Computed values

DFT-LDA gives HgSO4 (Pmn21) a formation energy of -1.3 eV per atom. In experiments on it, the formation enthalpy is -704.17 kJ/mol, or -1.2164 eV/atom (298 K). revPBE+D3 gives chalcopyrite CuInS2 (I-42d) a formation energy of -0.5 eV per atom. Measurements on it find a formation enthalpy of -222 kJ/mol (give or take 0.034, from 902 to 1,110 K, by Knudsen-cell mass spectrometry). PBE+D3 gives Heusler Pd2SnZr a formation energy of -0.8 eV per atom. RPA predicts that Rh2S3 (Pbcn) (on the r2SCAN structure) has a formation energy of -0.6 eV per atom. In the lab, it shows a formation enthalpy of -262.47 kJ/mol, or -0.54406 eV/atom (298 K). r2SCAN meta-GGA predicts that crednerite CuMnO2 has a formation energy of -1.5 eV per atom. r2SCAN+rVV10 predicts that cubic sodium chlorate has a formation energy of -0.8 eV per atom. When it is measured, the formation enthalpy is -365.8 kJ/mol, or -0.7583 eV/atom (298 K). DFT (PBE) predicts that cubic scandium oxide (#206) has a formation energy of -3.5 eV per atom. Experimentally, it has a formation enthalpy of -1908.7 kJ/mol (298 K). BLYP predicts that bismuth tellurochloride (BiTeCl) (#186) (remark: it relaxed far from the starting structure) has a formation energy of -0.6 eV per atom. Measurements on it find a formation enthalpy of -165.2 kJ/mol (298 K, from decomposition vapour pressure data). r2SCAN+D3 gives hafnium tin carbide MAX phase a formation energy of -0.9 eV per atom. r2SCAN+D4 predicts that Ni2ZrAl (Fm-3m) has a formation energy of -0.6 eV per atom. vdW-DF2 gives defect chalcopyrite zinc gallium selenide (#82) a formation energy of -0.6 eV per atom. PBE0 gives Al3Pd2Sm (#191) a formation energy of -1.0 eV per atom. HSEsol predicts that Tl2CeP2S7 (P21/c) has a formation energy of -0.9 eV per atom. DFT (PBE) predicts that iodine monochloride (ICl) (#14) (remark: it relaxed far from the starting structure) has a formation energy of -0.2 eV per atom. In the lab, it shows a formation enthalpy of -35 kJ/mol (monoclinic). HSE06+D3 gives AlC3Ta4 MAX phase a formation energy of -0.7 eV per atom. r2SCAN meta-GGA gives Td-tungsten ditelluride a formation energy of -0.1 eV per atom. As measured, it has a formation enthalpy of -0.131 eV/atom (single crystal, 298.15 K, fluorine combustion calorimetry). r2SCAN meta-GGA predicts that CdI2-type VCl2 (P-3m1) has a formation energy of -1.7 eV per atom. Measurements on it find a formation enthalpy of -1.56 eV/atom (298 K). PET-OMat (a learned potential that was trained on PBE), at its own relaxed structure and not DFT's predicts that thorium(IV) nitride (Th3N4) (#166) has a formation energy of -1.6 eV per atom. As measured, it has a formation enthalpy of -309.6 kcal/mol (298 K, reaction bomb calorimetry). r2SCAN+rVV10 gives EuGe2-type strontium digermanide a formation energy of -0.6 eV per atom. HSEsol predicts that alpha-MnS (Fm-3m) has a formation energy of -1.2 eV per atom. Measurements on MnS (Fm-3m) find a formation enthalpy of -51.2 kcal/mol (α, 298 K). PBE0 gives β-ferrous sulfate a formation energy of -1.6 eV per atom. In the lab, FeSO4 (phase not stated) shows a formation enthalpy of -928 kJ/mol (298 K). PBE0 gives transjordanite (dinickel phosphide) a formation energy of -0.5 eV per atom. Experimentally, it has a formation enthalpy of -44 kcal/mol (298 K). revPBE predicts that Mn4Nb2O9 (#165) has a formation energy of -1.9 eV per atom. PBE+D3 gives chromium(II) sulfide (CrS) (#15) (remark: D3 may have made this false) a formation energy of -0.7 eV per atom. In experiments on it, the formation enthalpy is -155.65 kJ/mol (monoclinic, 298 K). rev-vdW-DF2 gives CeClMoO4 (#7) a formation energy of -2.6 eV per atom. revPBE gives higher manganese silicide Mn15Si26 a formation energy of -0.4 eV per atom. optB86b-vdW gives zircon-type terbium phosphate a formation energy of -3.2 eV per atom. In the lab, it shows a formation enthalpy of -1969 kJ/mol (powder, 298.15 K, oxide-melt solution calorimetry). BLYP gives thiospinel CuS4V2 a formation energy of -0.8 eV per atom. DFT (PBE) predicts that diplatinum silicide (Pt2Si) (#139) has a formation energy of -0.7 eV per atom. Experimentally, it has a formation enthalpy of -190 kJ/mol, or -0.64 eV/atom (298.15 K, calorimetry). vdW-DF2 predicts that alpha-manganese sulfate has a formation energy of -1.5 eV per atom. Measurements on MnSO4 (Cmcm) find a formation enthalpy of -254.6 kcal/mol (298 K, evaluated from literature data). optB88-vdW predicts that CsCl-type GaRu has a formation energy of -0.2 eV per atom. In the lab, GaRu (Pm-3m) shows a formation enthalpy of -70.8 kJ/mol (give or take 0.024, by direct synthesis calorimetry). PET-OMATPES (a learned potential that was trained on r2SCAN), at its own relaxed structure and not DFT's gives cubic Laves phase Fe2Lu a formation energy of -0.1 eV per atom.